Computed values

According to LAK, RuSe2 in Pa-3 has a calculated least direct gap of 1.28 eV. At the HSE06+D3 level, rutile FeF2 in P42/mnm (remark: D3 may have made this false) shows a formation energy of -2.6 eV/atom. Measurements on FeF2 (P42/mnm) find a formation enthalpy of -706 kJ/mol (TiO2 type). According to G0W0@PBE, CaWO4 in I41/a (on the r2SCAN structure) has a calculated least direct gap of 6.33 eV. At the evGW0 level, Tl2TeBr6 in P4/mnc (on the r2SCAN+rVV10 structure) shows a calculated band gap of 3.4 eV. As measured, Tl2TeBr6 (P4/mnc) has an optical gap of 2.06 eV (optical). According to RPBE, orthorhombic Cs2 Ge3 Te8 Zn1 in P2₁2₁2₁, no. 19 (remark: it relaxed far from the starting structure) has a volume of 49 Å³/atom. In the lab, Cs2 Ge3 Te8 Zn1 (P212121) shows a volume of 35.86 Å³/atom (293 K, diffraction). At the PBE+D3 level, ilmenite NiTiO3 in R-3 (remark: D3 may have made this false) shows a static dielectric constant of 25. In experiments on NiTiO3 (R-3), the static permittivity is 18 (ceramic). At the PBE+D3 level, hedenbergite (CaFeSi₂O₆) shows a bulk modulus of 118 GPa. Experimentally, it has a bulk modulus of 118 GPa (single crystal, single-crystal X-ray P-V data to 9.97 GPa). According to LAK, α-trimagnesium dibismuthide in P3̄m1, no. 164 has a formation energy of -0.1 eV/atom. Experimentally, it has a formation enthalpy of -36.5 kcal/mol. At the MS2 level, vulcanite copper(II) telluride shows a formation energy of -0.1 eV/atom. As measured, CuTe (Pmmn) has a formation enthalpy of -23.6 kJ/mol (powder, 298 K, emf). According to r²SCAN+D3, monoclinic Ce1 Na1 P2 Se6 in P2₁/c, no. 14 has a spin moment of Ce of 1.00 μB. At the revPBE+D3 level, CsSbSe2 in P21/c shows a calculated band gap of 1.2 eV. At the r²SCAN level, Ti2GeC MAX phase in P63/mmc shows a longitudinal speed of sound of 7.53 km/s, a transverse speed of sound of 4.51 km/s and a Debye temperature of 627 K. In the lab, it shows a Debye temperature of 728 K (211 MAX phase, from elastic constants). At the revPBE+D3 level, D03 Fe3Ga in Fm-3m shows a lattice constant a of 5.687 Å. As measured, it has a = 5.812 Å. According to HSEsol, wurtzite zinc(II) oxide has a calculated band gap of 2.5 eV. In the lab, it shows a band gap of 3.35 eV (300 K). According to OFR2, tetragonal Na3SbS4 in P-421c has a volume of 22 Å³/atom. When it is measured, the volume is 23.39 Å³/atom (diffraction). At the HSE level, B2 thallous bromide (lattice parameters and atomic positions from r2SCAN+rVV10) shows a calculated band gap of 2.5 eV. In the lab, it shows a band gap of 2.64 eV (cubic, 4.2 K).